Q: What does LDA give for ordered HgI0.25Cl1.75 [Pm] (remark: doubtful)?
A: The cell length a is 8.352 Å and the average of the 9 shortest interatomic distances from the Hg site is 3.135 Å.

Q: What does r²SCAN give for WZ indium phosphide?
A: The cell length a is 4.169 Å, the unit cell dimension c is 6.845 Å, the density ρ is 4.699 g/cc, the average nearest-neighbor distance is 2.556 Å, the distance from indium to the closest atom in its first coordination shell is 2.556 Å and the d_max from In to its first coordination shell is 2.563 Å.
Experiment gives InP (P63mc) a = 4.142, c = 6.801 Å (nanostructure, X-ray diffraction). Experiment gives InP (zincblende, F-43m) a density of 4.8 g/cm³.

Task: estimate the GGA-PBEsol result for Hf5CN4 [R-3m].
Answer: cell length a 3.197 Å, unit cell dimension c 39.01 Å, density ρ 13.86 g/cc, average nearest-neighbor distance 2.248 Å, distance from carbon to the closest atom in its first coordination shell 2.255 Å and d_max from C to its first coordination shell 2.255 Å

Task: estimate the GGA-PBEsol result for SnGeSiSe6 [P2].
Answer: cell length a 6.832 Å, unit-cell edge length b 7.593 Å, unit cell dimension c 6.960 Å, density ρ 3.622 g/cc, average nearest-neighbor distance 2.352 Å and interaxial angle β in the conventional cell 118.3 deg